| Formula | Symmetry | System | lab value | Functional | Remark | Formation energy [eV/atom] |
|---|---|---|---|---|---|---|
| β-quartz SiO₂ | - | - | SiO2 (P3221): formation enthalpy = -910.6 kJ/mol, or -3.146 eV/atom (298.15 K, CODATA key value) | r²SCAN | doubtful: it includes the strain energy of another functional's geometry | -3.0 |
| HgCuAl2O4 | P-6m2 | - | - | PBE | - | -1.9 |
| MgCdZn2O4 | P3m1 | P3m1 order with 30% unlike pairs | - | r²SCAN | doubtful: it includes the strain energy of another functional's geometry | -1.8 |
| ZrSiO4 | Cmmm | - | ZrSiO4 (phase not stated): formation enthalpy = -2022.1 kJ/mol (298 K) | PBEsol | - | -3.0 |
| PtFe₄ | I4/mmm | - | - | r²SCAN | doubtful: it includes the strain energy of another functional's geometry | -0.1 |
| Co₃Ir | R3̄m | - | - | PBEsol | - | 0.1 |
| zinc-blende SiC | - | - | formation enthalpy = -65.3 kJ/mol (cubic, beta, 298.15 K) | PBE | - | -0.3 |
| InCu₂Ag | F4̄3m | - | - | RPBE | doubtful: it includes the strain energy of another functional's geometry | 0.1 |
| NiCo₂Fe₃ | P3̄m1 | - | - | SevenNet-0 (machine-learned potential) | - | 0.0 |
| Os4Li3Si3 | C2/m | - | - | PET-MAD-S 1.6 (machine-learned potential) | - | -0.1 |
| MoZrSiN | R3m | - | - | PBE | - | -0.6 |
| h-MgO | - | - | MgO (fcc, Fm-3m): formation enthalpy = -143.84 kcal/mol, or -3.1188 eV/atom (298 K) | RPBE | - | -2.6 |
| fluorite-type PtSn2 | Fm-3m | - | - | PBE | - | -0.4 |
| InSb | P6₃/mmc | - | InSb (cubic, F-43m): formation enthalpy = -30.5 kJ/mol (298 K) | PBE | - | 0.0 |
| In₂MgSbP | P6₃mc | - | - | LAK | doubtful: it includes the strain energy of another functional's geometry | -0.2 |
| ZnSn5Se6 | Cmm2 | - | - | r²SCAN | - | -0.3 |
| Pt₂Co₂GeSi₃ | Pm | - | - | revPBE | doubtful: it includes the strain energy of another functional's geometry | -0.5 |
| Ge₂SeTe | P4/mmm | - | - | rSCAN | doubtful: it includes the strain energy of another functional's geometry | 0.0 |
| ReW₂Nb | P4mm | - | - | PET-OMat-S (machine-learned potential) | - | -0.1 |
| BaMnSb2 | I4/mmm | - | - | LDA | - | -0.5 |
| Al₂In₃N₅ | R3m | - | - | PBE | - | -0.4 |
| ilmenite-type NbLiO₃ | R3̄ | - | NbLiO3 (hexagonal, R3c): formation enthalpy = -1365.2 kJ/mol (298 K) | revPBE | - | -2.5 |
| Ga₅Sb₄Bi | R3m | - | - | PET-OMat-S+D3(BJ) (machine-learned potential) | - | 0.0 |
| Ga₆N₅As | R32 | - | - | rVV10 | - | 0.0 |